Crystal & Space group & Case & Functional & Result & experimental value \\
\hline
Co₂FeSi (cobalt iron silicide) & P4/mmm & - & BEEF-vdW & DOS within ~0.4 eV of EF 0.680 states/eV per atom; spin polarisation near the Fermi level -40.38 %; highest spin magnetic moment among all atomic sites 2.771 μ_B; energy relative to the ordered Fm-3m structure 73.13 meV per atom & Co2FeSi (L2_1 full Heusler, Fm-3m): ordered moment = 2.6 μB (for Fe, 300 K, XMCD at L2) \\
CaFeRhP₂ (calcium iron rhodium phosphide) & C2 & - & r2SCAN-L & DOS within ~0.4 eV of EF 0.499 states/eV per atom & - \\
chromium mononitride (CrN) & I4/mmm & - & r2SCAN+SOC & DOS within ~0.4 eV of EF 0.178 states/eV per atom; highest spin magnetic moment among all atomic sites 2.570 μ_B; maximum absolute local orbital moment 0.022 μ_B & CrN (orthorhombic antiferromagnetic, Pnma): ordered moment = 2.36 μB (for Cr, neutron diffraction) \\
NpSi (neptunium silicide) & P2₁/m & - & PBEsol & DOS within ~0.4 eV of EF 2.258 states/eV per atom; highest spin magnetic moment among all atomic sites 2.966 μ_B & - \\
Hf8Co4SnSb3 & Cm & - & HSE06 & DOS within ~0.4 eV of EF 0.481 states/eV per atom & - \\
CuCo₃Se₄S₄ & C2/m & - & rVV10 & DOS within ~0.4 eV of EF 0.646 states/eV per atom & - \\
Ta₆O (tantalum oxide) & C2/m & at 3 gigapascals & r2SCAN & DOS within ~0.4 eV of EF 0.574 states/eV per atom & - \\
dicobalt boride (Co₂B) & I4/mcm & NM calculation & PBEsol+SOC & DOS within ~0.4 eV of EF 1.580 states/eV per atom; ΔE vs. the FM-initialized calculation 55.92 meV per Co atom & - \\
V₆Ti₂SiGe₃ & C2 & - & PBEsol & DOS within ~0.4 eV of EF 0.918 states/eV per atom & - \\
Co₉B₂Ge₄ & I-42m & +4.5% axial strain along [001] at fixed cross-section & PBEsol & DOS within ~0.4 eV of EF 0.894 states/eV per atom; spin polarisation near the Fermi level -25.69 %; highest spin magnetic moment among all atomic sites 0.637 μ_B; E_strain 17.82 meV per atom; uniaxial stress (tension positive) 12.19 GPa & - \\
In₄Sc₂Te₃S₅ & Pm & - & r2SCAN+D3(BJ) & DOS within ~0.4 eV of EF 0.310 states/eV per atom & - \\
PtSn₂Ta₂S₁₀ (platinum tin tantalum sulfide) & P-3m1 & keeping the PtSn₂V₂S₁₀ lattice & rev-vdW-DF2 & DOS within ~0.4 eV of EF 0.244 states/eV per atom & - \\
Pd3NiSn2Sb6 & R-3 & - & BEEF-vdW & DOS within ~0.4 eV of EF 0.465 states/eV per atom & - \\
elemental iron (Fe) & Fm-3m & up-up-down-down magnetic structure & PBEsol & DOS within ~0.4 eV of EF 1.353 states/eV per atom; highest spin magnetic moment among all atomic sites 1.238 μ_B; energy difference E − E(ferromagnetic start) -25.33 meV per Fe atom & Fe (fcc, Fm-3m): ordered moment = 0.7 μB (for Fe, metastable fcc phase) \\
intermetallic FePt₃Ni₂ & P1 & P1 ordered phase & PBEsol & DOS within ~0.4 eV of EF 1.062 states/eV per atom; spin polarisation near the Fermi level -37.27 %; highest spin magnetic moment among all atomic sites 3.054 μ_B; energy relative to the ordered C2/m structure -10.06 meV per atom & - \\
CuVO₃ (copper vanadium oxide) & Im-3 & - & LDA & DOS within ~0.4 eV of EF 0.547 states/eV per atom & - \\
intermetallic FePdCu₂ & I-4m2 & magnetic configuration: parallel & HSE06 & DOS within ~0.4 eV of EF 0.273 states/eV per atom; spin polarisation near the Fermi level -22.43 %; highest spin magnetic moment among all atomic sites 3.358 μ_B & - \\
Ti3VN2 & Imma & - & v2-sregTM & DOS within ~0.4 eV of EF 0.573 states/eV per atom & - \\
intermetallic URuGa₅ & P4/mmm & - & PBEsol+SOC & DOS within ~0.4 eV of EF 0.851 states/eV per atom; highest spin magnetic moment among all atomic sites 1.287 μ_B; maximum absolute local orbital moment 1.423 μ_B & - \\
HgCd₂ZnLa₄Si₄ & C2 & at 6 gigapascals & PBEsol & DOS within ~0.4 eV of EF 0.622 states/eV per atom & - \\
intermetallic FeAu₂In & Pmmm & - & HSE06 & DOS within ~0.4 eV of EF 0.279 states/eV per atom; highest spin magnetic moment among all atomic sites 3.327 μ_B & - \\
FeCuSr₂O₃Se & P4/nmm & - & LDA & DOS within ~0.4 eV of EF 0.395 states/eV per atom; spin polarisation near the Fermi level -62.19 %; highest spin magnetic moment among all atomic sites 3.175 μ_B & ordered moment = 4.07 μB (for Fe, 1.5 K, neutron powder diffraction) \\
Nb₄TeS₇ & P3m1 & - & SCAN+rVV10 & DOS within ~0.4 eV of EF 0.517 states/eV per atom & - \\
Ti4Mn3Fe & I4/mmm & -0.8% uniaxial strain along [001] & r2SCAN & DOS within ~0.4 eV of EF 1.072 states/eV per atom; E_strain 0.904 meV per atom; uniaxial stress (tension positive) -2.558 GPa & - \\
LaFeSe3 & Pnma & spins alternating (001) planes & r2SCAN & DOS within ~0.4 eV of EF 0.370 states/eV per atom; highest spin magnetic moment among all atomic sites 3.596 μ_B; energy difference E − E(FM start) -130.3 meV per Fe atom & - \\
CrSb₃Se₆S₂ & C2/m & - & r2SCAN+rVV10 & DOS within ~0.4 eV of EF 0.285 states/eV per atom; spin polarisation near the Fermi level -2.89 %; highest spin magnetic moment among all atomic sites 2.851 μ_B & - \\
WNb₂Si₃C₆ & P3m1 & - & optB86b-vdW & DOS within ~0.4 eV of EF 0.303 states/eV per atom & - \\
intermetallic Pd₂AuSn & Pmmm & - & r2SCAN-L & DOS within ~0.4 eV of EF 0.498 states/eV per atom & - \\
Mo₂TaHfZr₄C₈ & C2/m & biaxial ε∥ = +1%, (001) plane & BEEF-vdW & DOS within ~0.4 eV of EF 0.358 states/eV per atom & - \\
intermetallic Pd₂AuTl & Pm-3m & - & PBEsol & DOS within ~0.4 eV of EF 0.418 states/eV per atom & - \\
Cs₃RbGa₄H₄ (cesium rubidium gallium hydride) & Pm & - & v2-sregTM & DOS within ~0.4 eV of EF 0.263 states/eV per atom & - \\
intermetallic Ti₈MnWCo₂ & C2/m & shear strain of +1.5% between the [100] and [010] directions & r2SCAN & DOS within ~0.4 eV of EF 1.202 states/eV per atom; E_strain 0.910 meV per atom; τ 1.329 GPa & - \\